{"formula": "intermetallic Fe₄CoAl₂", "sg": "R-3m", "case": "at 2 GPa", "xc": "DFT-PBEsol", "magnetic moment per atom [Bohr magnetons per atom]": 1.06}
{"formula": "beta-USi₂", "case": "+2% biaxial strain in the (10-10) plane", "xc": "DFT-PBEsol", "magnetic moment per atom [Bohr magnetons per atom]": 0.53}
{"formula": "barium strontium manganese oxide (BaSrMn₄O₆)", "sg": "C2/m", "xc": "DFT-HSE06", "magnetic moment per atom [Bohr magnetons per atom]": 1.67}
{"formula": "Fe6Al5Ga3", "sg": "Pm", "xc": "DFT-r2SCAN", "remark": "doubtful", "magnetic moment per atom [Bohr magnetons per atom]": 0.65}
{"formula": "barium copper titanium hydride (BaCuTiH₆)", "sg": "F-43m", "case": "+1% uniaxial strain along [111]", "xc": "DFT (LDA)", "remark": "doubtful: the cells may differ in a second way, such as a distortion that only some of them made, so their differences needn't come from the stated change", "magnetic moment per atom [Bohr magnetons per atom]": 0.11}
{"formula": "intermetallic Mn₂Co₄AlSn", "sg": "R-3m", "case": "on the lattice of Mn2Co4AlGe", "xc": "DFT-r2SCAN", "magnetic moment per atom [Bohr magnetons per atom]": 1.14}
{"formula": "Cu₃As₂O₈", "sg": "P-1", "case": "-2.25% uniaxial strain along [100]", "xc": "BEEF-vdW", "remark": "not the ground state", "magnetic moment per atom [Bohr magnetons per atom]": 0.22}
{"formula": "manganese nitride (Mn₄N)", "sg": "Pm-3m", "case": "+1.6% uniaxial strain along [111]", "xc": "mTASK", "magnetic moment per atom [Bohr magnetons per atom]": 2.58, "experiment": "unstrained Mn4N (Pm-3m): saturation moment per atom = 0.228 μB (powder, 77 K, Faraday balance)"}
{"formula": "beta-O", "xc": "TPSSh", "magnetic moment per atom [Bohr magnetons per atom]": 1.00}
{"formula": "intermetallic CrPd₆In", "sg": "P4/mmm", "case": "+1.5% uniaxial strain along [100], other dimensions held", "xc": "GAM", "magnetic moment per atom [Bohr magnetons per atom]": 0.00}
{"formula": "GdAgOSe", "sg": "P4/nmm", "xc": "DD-r2SCANH", "magnetic moment per atom [Bohr magnetons per atom]": 1.75}
{"formula": "Y2MnFe3Ge4", "sg": "C222", "xc": "DFT-PBEsol", "magnetic moment per atom [Bohr magnetons per atom]": 0.47}
{"formula": "intermetallic Ti₃Co₂Cu₂Al", "sg": "Pmm2", "xc": "SCAN+rVV10", "magnetic moment per atom [Bohr magnetons per atom]": 0.22}
{"formula": "Eu3SnZnTe5", "sg": "R3m", "case": "at 2 GPa", "xc": "vdW-DF2", "magnetic moment per atom [Bohr magnetons per atom]": 2.10}
{"formula": "CrTe2", "sg": "C2/m", "case": "spins up-up-down", "xc": "DFT (LDA)", "magnetic moment per atom [Bohr magnetons per atom]": 0.26, "experiment": "CrTe2 (P-3m1): saturation moment per atom = 0.7 μB (magnetisation)"}
{"formula": "Sc₂CrMnCSi₂", "sg": "Cm", "case": "Cm order with 100% unlike pairs", "xc": "v2-sregTM", "remark": "doubtful", "magnetic moment per atom [Bohr magnetons per atom]": 0.05}